formula, space group, case, theory, remark, result, experimental value
Au7Ag2, P-31m, -, HISS, doubtful, density of states N(E) averaged over approximately E_F ± 0.4 eV 0.273 states/eV per atom, -
pyroxene-type FeGeO₃ (001) surface, -, 10.0 Å slab, vdW-DF, doubtful: it includes the strain energy of another functional's geometry, E_surf 1.07 J/m2, -
orthorhombic In₂B₂₅P₂₇, Imm2, close dopant pair, PBEsol, -, E(pair) − E(isolated defects) -0.311 eV, -
orthorhombic ZnP₂ (100) surface, Pna2₁, 4.6 Å slab, PBEsol, -, calculated energy gap 1.49 eV, "bulk ZnP2 (P43212): band gap = 2.1 eV (single crystal, indirect gap)"
orthorhombic MgCa₂BaSe₄, Cmcm, "I_Se (next to 4 Ca), 1 of 16 replaced", MS-PBEl, doubtful: it includes the strain energy of another functional's geometry, energy of substitution 1.56 eV, -
hexagonal Ta₄C₂SbAs (112̄0) surface, P6̄m2, 6.6 Å slab, r2SCAN+SOC, -, work function 4.30 eV, -
trigonal MgRbSbBr₆, P312, "Te_Br, dopant: Te, 5.56%", r²SCAN, -, M_tot per cell 1 Bohr magnetons; largest atomic spin magnetic moment 0.573 Bohr magnetons, -
Fr2KAlCl6, Fm-3m, "(110) surface, 11.2 Å film", PBEsol, -, E_surf 0.21 J/m2, -
monoclinic PdTi₂ZrSi₄, Pm, "Ge_Si (next to 2 Pd, 2 Si and 4 Ti), dopant: Ge, 6.25%", r²SCAN, -, density of states N(E) averaged over approximately E_F ± 0.4 eV 0.458 states/eV per atom, -
tetragonal Ga₅PtRh₄, P4/mmm, "neutral Cᵢ, 40-atom supercell", SOGGA, -, density of states N(E) averaged over approximately E_F ± 0.4 eV 0.349 states/eV per atom, -
Fe, Fm-3m, "(001) surface, 10.2 Å film", vdW-DF-C09, doubtful, magnetic moment 1.75 μB per atom, -
monoclinic Cd₃Ag₂Au₄, C2/m, -, r²SCAN, -, density of states N(E) averaged over approximately E_F ± 0.4 eV 0.300 states/eV per atom, -
tetragonal PdCa₂H₄ (100) surface, I4/mmm, 8.8 Å slab, PET-OMAD-S (machine-learned potential), -, E_surf 0.97 J/m2, -
trigonal Ni₃Co₅Fe₂, P3m1, -, LDA, -, density of states N(E) averaged over approximately E_F ± 0.4 eV 1.460 states/eV per atom; spin polarisation of the electronic states near the Fermi level -13.73 %; largest atomic spin magnetic moment 1.855 Bohr magnetons, -
tetragonal Al₃Ru₂, I4/mmm, "Ag_Ru, 1 of 10 replaced", HSE06, -, density of states N(E) averaged over approximately E_F ± 0.4 eV 0.163 states/eV per atom, -
perovskite ZnGeO₃, Pnma, "Mo_Ge, 1 of 8 replaced", DD-RSH-CAM, -, calculated widest DOS gap near the Fermi level E_F 3.578 eV; calculated HOMO-LUMO gap 3.578 eV; M_tot per cell 2 Bohr magnetons; largest atomic spin magnetic moment 1.264 Bohr magnetons, -